DFT results

| formula | symmetry | case | experimental value | theory | remark | formation energy [eV per atom] |
|---|---|---|---|---|---|---|
| PbSiP2 | I-42d | - | - | PET-MAD-S 1.6 (machine-learned potential) | - | -0.05 |
| tetragonal Au$_{2}$NiSn | P4/mmm | - | - | optB86b-vdW | - | -0.02 |
| orthorhombic Cu$_{2}$CrSe$_{4}$ | Aem2 | - | - | mBEEF | doubtful: it includes the strain energy of another functional's geometry | -0.08 |
| orthorhombic Ag$_{2}$PdSe$_{2}$ | Cmc2$_{1}$ | - | - | LDA | doubtful: it includes the strain energy of another functional's geometry | -0.10 |
| monoclinic SnBiTe$_{3}$ | P2$_{1}$/m | - | - | PET-MAD-S 1.6 (machine-learned potential) | - | -0.23 |
| orthorhombic Au$_{2}$Ag$_{2}$Sn$_{3}$ | Amm2 | - | - | PBEsol | - | -0.01 |
| tetragonal Sc$_{2}$Pd$_{3}$Ag | P4mm | - | - | r2SCAN | - | -0.71 |
| tetragonal PbHgZnTe$_{3}$ | I4mm | - | - | r2SCAN | - | -0.19 |
| cubic PrGaO$_{3}$ | Pm$\bar{3}$m | - | - | r2SCAN | - | -2.86 |
| tetragonal Fe$_{2}$PtNi$_{3}$ | P4/mmm | - | - | r2SCAN | doubtful: it includes the strain energy of another functional's geometry | -0.07 |
| As3Cl14Br | I4/m | - | - | PBEsol | - | -0.49 |
| monoclinic Tl$_{2}$BaCd$_{2}$Se$_{4}$ | C2/m | - | - | vdW-DF-cx | doubtful: it includes the strain energy of another functional's geometry | -0.85 |
| Y3NbO7 | Pnma | - | - | MACE-MPA-0 (machine-learned potential) | - | -3.44 |
| matlockite-type GdOCl | - | - | formation enthalpy -994.6 kJ/mol (powder, 298 K, oxide melt drop solution calorimetry) | SevenNet-l3i5 (machine-learned potential) | - | -3.07 |
| NiCuAl4 | C2/m | - | - | PBEsol | - | -0.21 |
| orthorhombic ScZrNO$_{2}$ | Imma | - | - | r2SCAN | - | -2.86 |
| cubic Ca$_{2}$AlBiO$_{6}$ | Fm$\bar{3}$m | - | - | PBEsol | - | -2.26 |
| cubic CaTiSe$_{3}$ | Pm$\bar{3}$m | - | - | r2SCAN | - | -1.33 |
| Al7P2As3Sb2 | R3m | - | - | r2SCAN | - | -0.50 |
| orthorhombic B$_{4}$P$_{3}$Sb | Amm2 | - | - | SevenNet-l3i5 (machine-learned potential) | - | -0.18 |
| rhombohedral SrRhF$_{6}$ | R$\bar{3}$m | - | - | SevenNet-0 (machine-learned potential) | - | -2.39 |
| tetragonal Hf$_{3}$Ru$_{2}$Ni | I4/mmm | I4/mmm-ordered, unlike-pair fraction 67% | - | MS0 | doubtful: it includes the strain energy of another functional's geometry | -0.68 |
| tetragonal Li$_{3}$VO$_{4}$ | I$\bar{4}$2m | - | - | r2SCAN | - | -2.59 |
| tetragonal ordered W$_{1.5}$Mo$_{1.5}$Ni | P4mm | - | - | LDA | doubtful: it includes the strain energy of another functional's geometry | 0.13 |
| tetragonal WRhPtPd | P4mm | - | - | HSE06 | - | -0.23 |
| orthorhombic CFN | Imm2 | - | - | r2SCAN+D3(BJ) | - | -0.11 |
| trigonal YAl$_{6}$BN$_{8}$ | P3m1 | - | - | LDA | doubtful: it includes the strain energy of another functional's geometry | -1.51 |
| BaSb5O8 | P4/m | - | - | LDA | doubtful: it includes the strain energy of another functional's geometry | -1.55 |
| rhombohedral Sc$_{5}$Ga$_{2}$C$_{3}$ | R$\bar{3}$m | - | - | PBEsol | - | -0.49 |
| tetragonal CO$_{2}$ | P4$_{2}$/mnm | - | - | SCAN | doubtful: it includes the strain energy of another functional's geometry | -1.35 |
| trigonal ordered In$_{0.75}$Al$_{0.25}$P$_{0.5}$As$_{0.5}$ | P3m1 | - | - | PET-MAD-S 1.6 (machine-learned potential) | - | -0.41 |
| VRu4Ge3 | I4/mmm | - | - | RPA@PBEsol | doubtful: it includes the strain energy of another functional's geometry | -0.32 |